Calculated properties

formula & symmetry & system & theory & remark & result & measured \\
\hline
ZnBeSnSiN4 & Pc, no. 7 & - & r²SCAN with spin-orbit coupling & - & r²SCAN spin-splitting energy ΔE at the VBM 0.000 meV; r²SCAN linear spin-splitting constant α_VBM 0.04 eV Å; proportion of Rashba-type spin texture at the VB edge calculated with r²SCAN 0.00 %; conduction-band-edge spin splitting calculated with r²SCAN 0.000 meV; linear-in-k spin-splitting parameter of the conduction band edge from r²SCAN 0.01 eV Å & - \\
CsHf8Zn2Bi4 & P4/mmm & - & r²SCAN+rVV10 & - & volumetric mass density 10.61 g/cm³; E_coh 4.78 eV atom⁻¹; electronic density of states at the Fermi level N(EF) 0.543 per eV per atom & - \\
LuBiO4 & P4/nbm, no. 125 & - & r²SCAN+rVV10 & - & volumetric mass density 9.93 g/cm³; signed distance to the hull of all other phases (positive above) -34 meV per atom; E_coh 5.35 eV atom⁻¹ & - \\
BaMg2Sb2 & P-3m1, no. 164 & - & DFT-HSE06 & - & theoretical smallest direct gap 2.15 eV; theoretical Eg (with SOC) 1.13 eV & - \\
AlTaO4 & P-421m, no. 113 & - & DFT-HSE06 & - & theoretical smallest direct gap 4.37 eV & - \\
Be4ThN4 & I422, no. 97 & - & DFT-r2SCAN & - & formation energy per atom -1.07 eV atom⁻¹ & - \\
Lu2Be2SiO7 & P-421m, no. 113 & - & an optimally tuned hybrid with spin-orbit coupling & - & theoretical band gap 8.00 eV & - \\
HfZrC & Imma, no. 74 & neutral missing C atom (v_C), carbon-rich environment & DFT-r2SCAN & - & E_f 3.45 eV & - \\
TaVO5 (100) & Pnma, no. 62 & - & DFT-r2SCAN & - & ΔE_H* (anion site) -0.08 eV & - \\
Ti2W3N6 & P63/mcm, no. 193 & - & DFT-r2SCAN & - & formation energy per atom -1.07 eV atom⁻¹ & - \\
TiHg & P4/nmm, no. 129 & spin-unpolarized & DFT-r2SCAN & - & volumetric mass density 11.05 g/cm³; E_coh 2.64 eV atom⁻¹; electronic density of states at the Fermi level N(EF) 0.657 per eV per atom & - \\
FePt2Cd & I4/mmm, no. 139 & - & DFT-r2SCAN & - & maximum on-site magnetic moment 3.48 Bohr magnetons; μ0M 0.74 T; modulus of the electron spin polarization P(EF) 4 %; ferromagnetic stabilization energy relative to the lowest competing magnetic order 94 meV per magnetic atom & - \\
GaAlAs2O8 & P-31m, no. 162 & - & r²SCAN+rVV10 & - & volume 9.2 A^3/atom & - \\
CdP2O6N2H6 & P-3, no. 147 & - & r²SCAN+D4 & - & shear modulus 25 GPa; Young's modulus 65 GPa & - \\
gamma-GaSe & - & - & r²SCAN+rVV10 & - & volume 24.6 A^3/atom & GaSe (P63/mmc): volume 24.13 Å³/atom (diffraction) \\
Ni3HgN & Pm-3m & - & DFT-r2SCAN & - & magnetization M 0.00 μ_B/atom & - \\
Sc4Zr9S24 & C2/m & (001) surface & DFT-r2SCAN & may be polar & surface energy σ 0.27 J/m² & - \\
Zr3O & R32, no. 155 & - & DFT-r2SCAN & - & shear modulus 67 GPa; Young's modulus 173 GPa & - \\
Mg2RhAgSb2 & P-42m, no. 111 & - & r²SCAN+rVV10 & - & shear modulus 29 GPa; Young's modulus 77 GPa & - \\
La5Th3Ge6 & R3, no. 146 & species: Ge O2 & DFT-r2SCAN & - & energy liberated on absorbing solid Ge 1.71 eV per Ge atom; first-step mass gain due to Ge uptake 3.0 %; energy release (−ΔE) on reactive uptake of O2 12.47 eV per molecule; first-step O2 uptake by mass 1.3 % & - \\
Hf3Sn2C2 & P-3m1, no. 164 & - & DFT-r2SCAN & - & formation energy per atom -0.76 eV atom⁻¹ & - \\
BaNi4O8 & R-3m, no. 166 & - & r²SCAN+U & - & magnetization M 0.00 μ_B/atom & - \\
GaSbO4 & P21/c & - & G0W0@r²SCAN & - & theoretical electronic energy gap Eg in the G0W0 approximation 3.75 eV & - \\
Al3SbP2 & P-421m, no. 113 & - & DFT-HSE06 & - & theoretical smallest direct gap 1.48 eV; theoretical Eg (with SOC) 1.32 eV & - \\
CaRu2B2 & Fddd & (111) surface & DFT-r2SCAN & - & workfunction 3.08 eV & - \\
MnRh2O4 & Fd-3m & - & r²SCAN+U & - & volume 11.5 A^3/atom & - \\
Mg18Ni8CdInSb8Te12 & Pm, no. 6 & - & DFT-r2SCAN & - & formation energy per atom -0.66 eV atom⁻¹ & - \\
PbSn9O20 & P2/c, no. 13 & - & r²SCAN+rVV10 & - & formation energy per atom -1.85 eV atom⁻¹ & - \\
CuScTi11O24 & P-1, no. 2 & - & r²SCAN+U & - & bulk modulus B0 184 GPa & - \\
Na7Cu2Ag2TlAs4 & Cm, no. 8 & - & r²SCAN+rVV10 & - & theoretical band gap 0.38 eV & - \\
Mn5GeB2 & I4/mcm & - & revTPSS & - & volumetric mass density 7.59 g/cm³; electronic density of states at the Fermi level N(EF) 0.77 per eV per atom & - \\
Mg3MnO4 & I4/mmm, no. 139 & neutral missing O atom (v_O), oxygen-rich environment & r²SCAN+U & - & E_f 6.58 eV & - \\